| Formula | Space group | System | Theory | Remark | Result | expt. |
|---|---|---|---|---|---|---|
| orthorhombic Al₃GaSb₄ | #25 | - | PBEsol | - | longest Al bond length in the first coordination shell 2.930 Å | - |
| spinel Ti₂CuS₄ | #227 | at 1.5 GPa | PBEsol | - | average DOS within approximately ±0.4 eV of the Fermi level 0.503 states/eV per atom | - |
| orthorhombic TiBaO₃ | - | -1.5% uniaxial strain along [010] | r²SCAN0 | - | computed band-gap energy 4.6 eV | unstrained TiBaO3 (perovskite, P4mm): band gap = 3.3 eV (approximate) |
| KEuPd5Cu5 | Cmm2 | - | PET-OMat-S (machine-learned potential) | - | volume 17 Å3/atom | - |
| spinel Mn₂LiO₄ | - | - | PBEsol | - | magnetic moment per atom 0.7 μ_B/atom | - |
| trigonal GaIn₂N₃ | #164 | +2.25% biaxial strain in the (10-10) plane | GFN1-xTB (tight binding) | - | strain-induced change in total energy 8.215 meV per atom; mean in-plane stress (negative in compression) 4.319 GPa | - |
| tetragonal HfTiSrBaO₆ | #82 | +2% biaxial strain in the (110) plane, other dimensions held | PBEsol | - | computed band-gap energy 2.4 eV | - |
| ZrO2 | Pca21 | -1% biaxial strain in the (001) plane | PBE | - | computed band-gap energy 3.8 eV | ZrO2 (phase not stated): band gap = 5.8 eV (gate oxide) |
| orthorhombic TaAlO₄ | #65 | at 9 GPa | PBEsol | - | lowest q = 0 optical phonon frequency ν_opt (minus sign if imaginary) 120.1 cm⁻¹ | - |
| trigonal Ga₂InSb₂As | #156 | +1% biaxial strain in the (11-20) plane | PBEsol | - | volume 29 Å3/atom | - |
| BiSb₅Te₉ | - | 2D form | PBE+D3 | - | computed direct gap Eg,dir 0.903 eV | - |
| hexagonal ZrHfN₂ | #187 | -3.6% biaxial strain in the (0001) plane, other dimensions held | PET-MAD-S 1.6 (machine-learned potential) | - | strain-induced change in total energy 57.84 meV per atom; mean in-plane stress (negative in compression) -24.55 GPa | - |
| L10 FeNi | - | +1% biaxial strain in the (001) plane, other dimensions held | PBEsol | - | average DOS within approximately ±0.2 eV of the Fermi level 0.637 states/eV per atom; mean Fermi velocity ⟨vF⟩ 4.578 10⁵ m/s; spin polarization near EF -39.36 %; largest local spin magnetic moment μ_spin 2.575 Bohr magnetons; strain-induced change in total energy 2.963 meV per atom; mean in-plane stress (negative in compression) 4.371 GPa | unstrained FeNi (alloy, Fm-3m): ordered moment = 2.6 μB (for Fe, neutron diffuse scattering) |
| orthorhombic Cu₃Se₂ | #35 | -3.6% biaxial strain in the (001) plane, other dimensions held | PET-MAD-S 1.6 (machine-learned potential) | - | strain-induced change in total energy 25.03 meV per atom; mean in-plane stress (negative in compression) -6.970 GPa | - |
| 4H-Ge | - | -2.4% biaxial strain in the (0001) plane | PBE | - | a-axis lattice constant 3.976 Å; lattice parameter c 13.46 Å; D_calc 5.237 g/cm^3; avg. NN distance rNN 2.455 Å; shortest Ge–neighbor distance in the first coordination shell 2.455 Å; longest Ge bond length in the first coordination shell 2.505 Å | unstrained Ge (4-layer polytype, P63/mmc): a = 3.99, c = 13.107 Å (powder X-ray diffraction refinement); unstrained Ge (diamond cubic, Fd-3m): density = 5.323 g/cm³ (293 K) |
| AuGa2 | Fm-3m | - | PBEsol | - | volume 19 Å3/atom | volume = 18.57 Å³/atom (diffraction) |
| hexagonal BiAu₂ | #194 | at 0.5 GPa | PBE+D3 | - | average DOS within approximately ±0.2 eV of the Fermi level 0.370 states/eV per atom | - |
| rhombohedral SbGaSe₂Te | #160 | - | PET-OMAD-S+D3(BJ) (machine-learned potential) | - | ΔHf -0.3 eV/atom | - |
| tetragonal ZnPb₂SSe₂ | #119 | on the lattice of Cd2ZnSSe2 | PBEsol0 | - | computed band-gap energy 1.2 eV | - |
| tetragonal BiMgLi | #129 | - | r²SCAN | without LO-TO splitting | highest optical phonon frequency at Γ 332 cm⁻¹ | - |
| PbCl₂ | - | 2D form | PET-MAD-S 1.6 (machine-learned potential) | - | mean in-plane stiffness (2D Young's modulus) 16.76 N/m | - |
| rutile SnO2 | P42/mnm | -0.75% biaxial strain in the (110) plane | r²SCAN | - | a-axis lattice constant 4.755 Å; lattice parameter c 3.184 Å; D_calc 6.953 g/cm^3; avg. NN distance rNN 2.053 Å; shortest Sn–neighbor distance in the first coordination shell 2.045 Å; longest Sn bond length in the first coordination shell 2.065 Å | unstrained SnO2 (cassiterite, P42/mnm): density = 6.95 g/cm³ (single crystal); unstrained SnO2 (rutile type, P42/mnm): a = 4.72, c = 3.16 Å |
| HfPtSe4 | P-3m1 | -2.25% biaxial strain in the (0001) plane | rev-vdW-DF2 | - | volume 23 Å3/atom | - |
| wurtzite AlSb | P63mc | - | LDA | doubtful | εs 13 | AlSb (cubic, F-43m): static permittivity = 11.21 |
| rhombohedral HfBa₄O₆ | #167 | +0.5% uniaxial strain along [0001] | SevenNet-l3i5 (machine-learned potential) | - | volume 19 Å3/atom | - |
| Bi₂Se₃ | - | 2D form | LDA | - | VBM depth below vacuum 6.0 eV | - |
| monoclinic Ga₄In₄P₅As₃ | #8 | +1.6% uniaxial strain along [010] | SevenNet-l3i5 (machine-learned potential) | - | volume 25 Å3/atom | - |
| alpha-CsSO2F | Pnma | -3% biaxial strain in the (001) plane | PBE0@PBE | - | computed band-gap energy 7.0 eV | - |
| Sr4WCr3O12 | P4/mmm | - | PBE+U | - | magnetic moment per atom 0.1 μ_B/atom | - |
| Zr6AlSiC4 | P-6m2 | - | PBEsol | - | ΔHf -0.9 eV/atom | - |
| Nb3WO8 | P2/m | -2% biaxial strain in the (001) plane | PBE | - | computed band-gap energy 0.0 eV | - |
| orthorhombic Hg₂SSe | #38 | on the lattice of Pb2SSe | rev-vdW-DF2 | - | mean Fermi velocity ⟨vF⟩ 2.846 10⁵ m/s | - |